First-principles data

LDA+SOC run on NiPtZr2 (Amm2, #38), (001)-plane biaxial strain: +1.5% finished: DOS within ~0.2 eV of EF = 0.715 states/eV per atom, mean Fermi speed = 3.070 10⁵ m/s
SevenNet-l3i5 (machine-learned potential) run on MgCdZn2Se4 (Amm2) finished: formation energy = -0.77 eV atom⁻¹
DFT (PBEsol) run on Ag2GeMnS4 (I-42m, #121) (remark: not the ground state) finished: density = 5.358 g/cc, average nearest-neighbor distance ⟨dNN⟩ = 2.418 angstrom, unit-cell parameter a = 6.948 angstrom, c = 6.055 angstrom, average distance from the S site to its 2 nearest neighbors = 2.325 angstrom
DFT (PBEsol) run on distrontium copper trioxide (Immm, #71) finished: unit-cell parameter a = 3.484 angstrom, unit-cell parameter b = 3.913 angstrom, c = 12.49 angstrom, density = 5.592 g/cc, average nearest-neighbor distance ⟨dNN⟩ = 2.119 angstrom; vs lab value: a = 3.496 Å (X-ray powder diffraction, on the paper's own axes)
PET-OMAD-S+D3(BJ) (machine-learned potential) run on MoSSe (P-6m2, #187), (0001)-plane biaxial strain: +3.6% finished: mean atomic volume = 18.3 Å³/atom
DFT (PBEsol) run on AlInN2 (P-6m2, #187) finished: me* = 0.14 mₑ
DFT (LDA) run on CuLaNdO4 (I4mm, #107) finished: magnetization M = 0.39 Bohr magnetons per atom
rigid-ion Morse (force field) run on O8Si3Ti (P-6m2, #187), P-6m2 configuration, 30% heteroatomic pairs finished: mean atomic volume = 18.5 Å³/atom
DFT (PBEsol) run on Ni3Pt (R-3m, #166) finished: DOS within ~0.2 eV of EF = 1.602 states/eV per atom, mean Fermi speed = 2.681 10⁵ m/s, spin polarization near EF = -76.21 %, max. atomic spin moment ms = 0.707 μ_B
DFT (PBEsol) run on GeN8Si2Sn3 (Pm, #6), (001)-plane biaxial strain: +3% finished: mean atomic volume = 14.0 Å³/atom
DFT (PBE) run on AgNaNbO6Ta (R3, #146) (remark: doubtful: it includes the strain energy of another functional's geometry) finished: formation energy = -2.28 eV atom⁻¹
revTPSS run on NbSi4Ti (I4/mmm, #139) finished: DOS within ~0.2 eV of EF = 0.625 states/eV per atom
GFN1-xTB (tight binding) run on GeSi (P3m1, #156) finished: polycrystalline shear modulus in the Voigt-Reuss-Hill approximation = 37.23 GPa, Hill-averaged Young's modulus = 96.18 GPa, stiffness matrix element C11 = 132.8 GPa, stiffness matrix element C12 = 55.23 GPa, stiffness matrix element C13 = 41.33 GPa
DFT (PBE) run on aluminium antimonate (P21, #4), at a pressure of 1.5 GPa finished: enthalpy difference with respect to the P3121 structure = 45.76 meV atom⁻¹
DFT (PBEsol) run on AsIn6P5 (C222, #21), (001)-plane biaxial strain: -1.2% finished: me* = 0.04 mₑ
DFT (r2SCAN) run on BaBiHfNaO6 (F-43m, #216), uniaxially strained by -1.5% along [110] (remark: doubtful) finished: me* = 0.36 mₑ
DFT (PBE) run on CdO4Zn3 (Amm2, #38), (001)-plane biaxial strain: -0.5% finished: longest center-to-vertex distance in the Zn coordination polyhedron = 2.060 angstrom, strain perpendicular to the (001) plane = 0.761 %
LAK run on BiFeO3 (P4mm), on the lattice of BiRuO3 finished: magnetization M = 0.98 Bohr magnetons per atom; vs lab value: BiFeO3 (perovskite): saturation moment per atom 0.01 μB (in a saturating field, 5 K, weak ferromagnetism of canted antiferromagnet, epitaxial film, SQUID magnetometry)
DFT (PBEsol) run on rutile zinc(II) fluoride (P42/mnm, #136) finished: polycrystalline shear modulus in the Voigt-Reuss-Hill approximation = 35.33 GPa, Hill-averaged Young's modulus = 95.95 GPa, stiffness matrix element C11 = 126.6 GPa, stiffness matrix element C12 = 99.49 GPa, stiffness matrix element C13 = 95.12 GPa; vs lab value: shear modulus 39.33 GPa (rutile, 298 K, Hill average of single-crystal constants, ultrasonic pulse), C11 125.5 GPa, C12 91.8 GPa, C13 83 GPa
rev-vdW-DF2 run on H4MoN2Si (Amm2, #38) finished: mh* (harmonic average over directions) = 0.995 mₑ
DFT (PBE) run on Na4O4Pt (I4/m, #87) finished: DOS within ~0.2 eV of EF = 1.057 states/eV per atom, polycrystalline shear modulus in the Voigt-Reuss-Hill approximation = 23.31 GPa, Hill-averaged Young's modulus = 59.39 GPa, stiffness matrix element C11 = 70.02 GPa, stiffness matrix element C12 = 18.64 GPa, stiffness matrix element C13 = 30.87 GPa
DFT (PBEsol) run on MgCu3O4 (P-43m), at 12 GPa finished: DOS within ~0.2 eV of EF = 1.057 states/eV per atom, max. atomic spin moment ms = 0.002 μ_B
DFT (PBE) run on C2NbTi (P4/mmm, #123) finished: density = 6.369 g/cc, average nearest-neighbor distance ⟨dNN⟩ = 2.204 angstrom, unit-cell parameter a = 3.122 angstrom, c = 4.407 angstrom, average distance from the Nb site to its 6 nearest neighbors = 2.206 angstrom
DFT (LDA) run on CGe7 (Pmn21, #31) finished: bulk elastic modulus = 86 GPa